Simulation summary

When B2 GdZn is calculated with SevenNet-l3i5 (machine-learned potential), the formation energy is -0.37 eV per atom.
When ordered Ta<sub>0.75</sub>Nb<sub>0.25</sub>NO [Cm] is calculated with MACE-MPA-0 (machine-learned potential), the formation energy is -1.97 eV per atom.
When W2Co3Ir [R-3m] is calculated with PET-OMat-S (machine-learned potential), the formation energy is 0.02 eV per atom.
We ran PBE+D3(BJ) on a 2D slab of VSn<sub>3</sub>S<sub>8</sub> [P-3m1] (1L) (remark: doubtful: the cell's symmetry or starting geometry may have kept it from a lower structure) and found that its formation energy is -0.49 eV per atom.
When MoWReS<sub>6</sub> [Cm] is calculated with rev-vdW-DF2, the formation energy is -0.87 eV per atom.
We ran DFT (r2SCAN) on Ga<sub>4</sub>Lu<sub>3</sub>InO<sub>12</sub> [R3] (remark: doubtful: it includes the strain energy of another functional's geometry) and found that its formation energy is -2.56 eV per atom.
When a 2D slab of Sb<sub>3</sub>GaSe<sub>4</sub>Te<sub>2</sub> [Cm] (1L) is calculated with DFT-LDA (remark: doubtful: it includes the strain energy of another functional's geometry), the formation energy is -0.17 eV per atom.
We ran DFT (PBEsol) on Hf<sub>3</sub>VO<sub>8</sub> [C2/m] (remark: doubtful) and found that its formation energy is -3.17 eV per atom.
We ran DFT (r2SCAN) on ordered ZnSi<sub>0.5</sub>Ge<sub>0.5</sub>P<sub>2</sub> [I-4] (remark: doubtful: it includes the strain energy of another functional's geometry) and found that its formation energy is -0.34 eV per atom.
We ran DFT (r2SCAN) on rock-salt AlN (remark: doubtful: it includes the strain energy of another functional's geometry) and found that its formation energy is -1.52 eV per atom. In the lab, AlN (hexagonal, P63mc) shows a formation enthalpy of -318 kJ/mol (298.15 K).
When CrB-type CaSi is calculated with PET-OMat-S (machine-learned potential), the formation energy is -0.54 eV per atom. Experimentally, CaSi (Cmcm) has a formation enthalpy of -99.21 kJ/mol (powder, 298 K, Knudsen effusion mass spectrometry and microbalance).
We ran r2SCAN+D3(BJ) on a 2D slab of BiSbSeTe<sub>2</sub> [P2/m] (1L) and found that its formation energy is -0.21 eV per atom.